{"formula": "NiSi2", "sg": "Fm-3m", "case": "+1.5% (001) biaxial strain", "xc": "WC", "lowest optical phonon at the zone centre (negative if imaginary) [cm⁻¹]": 302.3}
{"formula": "AlFeO3", "sg": "R3c", "measured": "AlFeO3 (Pna21): volume 9.82 Å³/atom (30 K, diffraction)", "xc": "DFT-PBEsol", "remark": "not the ground state", "volume [Å³/atom]": 9.3}
{"formula": "HfZrPtSe6", "sg": "Cm", "xc": "DFT (LDA)", "remark": "doubtful: it includes the strain energy of another functional's geometry", "formation energy [eV/atom]": -0.97}
{"formula": "TiMnFePt", "sg": "F-43m", "xc": "MACE-MPA-0 (machine-learned potential)", "longitudinal speed of sound in a polycrystal [km/s]": 4.784, "transverse speed of sound in a polycrystal [km/s]": 2.143, "elastic Debye temperature [K]": 297.1}
{"formula": "NaBaCdBi", "sg": "F-43m", "xc": "TASK", "hole mass (harmonic mean over directions) [m_e]": 0.323}
{"formula": "TiSe2", "sg": "P6_3/mmc", "xc": "RPA@r²SCAN", "formation energy [eV/atom]": -1.08}
{"formula": "SrPb2Te3", "sg": "P-3m1", "xc": "DFT (LDA)", "remark": "without LO-TO splitting", "highest zone-center phonon [cm-1]": 142}
{"formula": "Hf5S6Te4", "sg": "P3m1", "case": "+1.5% (0001) biaxial strain", "xc": "mBEEF", "remark": "doubtful: the gap is so narrow that the bands may be crossed or inverted", "theoretical band gap [eV]": 0.11}
{"formula": "Ta4W5", "sg": "C2/m", "xc": "PET-OMat-S (machine-learned potential)", "formation energy [eV/atom]": -0.10}
{"formula": "K2MnF4", "sg": "Fmmm", "case": "in the unit cell of Rb2MnF4", "measured": "unstrained K2MnF4 (K2NiF4 type, I4/mmm): ordered moment 4.54 μB (single crystal, for Mn, 4.2 K, neutron scattering)", "xc": "mBJ", "largest spin moment on one atom [μB]": 4.631}
{"formula": "N", "sg": "P6_3/mmc", "case": "under an applied pressure of 1 GPa", "xc": "DFT (LDA)", "volume [Å³/atom]": 15.8}
{"formula": "Hf3TiRh4Si4", "sg": "Pm", "xc": "r²SCAN+SOC", "density of states within about 0.4 eV of the Fermi level [states/eV per atom]": 0.607}
{"formula": "CS2", "sg": "P4_2/mnm", "xc": "v2-sregTM", "theoretical band gap [eV]": 3.22}
{"formula": "infinite-layer GdNiO2", "case": "under an applied pressure of 4 GPa", "xc": "HSEsol", "magnetic moment [μB/atom]": 1.99}
{"formula": "FeCo2Ni2", "sg": "R3m", "xc": "PBEsol+DMFT", "largest lasting moment of a d shell in the paramagnet [μB]": 1.544, "largest instantaneous moment of a d shell [μB]": 2.270, "mass enhancement of the quasiparticles": 2.434}
{"formula": "Pd2AgCu3", "sg": "I4/mmm", "xc": "DFT-r2SCAN", "volume [Å³/atom]": 13.5}
{"formula": "K2AlGaS4", "sg": "C2", "xc": "DFT-r2SCAN", "shear modulus (Hill average) [GPa]": 6.64, "Young's modulus (Hill average) [GPa]": 17.63, "Poisson's ratio (Hill average)": 0.329, "longitudinal speed of sound in a polycrystal [km/s]": 3.547, "transverse speed of sound in a polycrystal [km/s]": 1.792}
{"formula": "K2MnGeF6", "sg": "R-3", "case": "-2% (0001) biaxial strain", "xc": "PBEsol+DMFT", "largest lasting moment of a d shell in the paramagnet [μB]": 4.904, "largest instantaneous moment of a d shell [μB]": 4.914}
{"formula": "LaMnSbO6", "sg": "P312", "case": "under biaxial strain of +2% in the (0001) plane, other dimensions fixed", "xc": "r²SCAN+rVV10", "magnetic moment [μB/atom]": 0.33}
{"formula": "BaVSe2H", "sg": "P4/mmm", "xc": "N12", "remark": "not the ground state; doubtful: it includes the strain energy of another functional's geometry", "formation energy [eV/atom]": -0.73}
{"formula": "CaMgCu2Sb2", "sg": "P-3m1", "xc": "MACE-MPA-0 (machine-learned potential)", "bulk modulus [GPa]": 54}
{"formula": "TiW2Al6", "sg": "C222", "case": "under an applied pressure of 3 GPa", "xc": "SOGGA", "volume [Å³/atom]": 15.1}
{"formula": "In3GaAl2As6", "sg": "Cm", "xc": "DFT-r2SCAN", "theoretical smallest direct gap [eV]": 0.846}
{"formula": "Mg2TiSiN4", "sg": "Pmn2_1", "case": "+1% (001) biaxial strain", "xc": "PET-MAD-S 1.6 (machine-learned potential)", "volume [Å³/atom]": 11.6}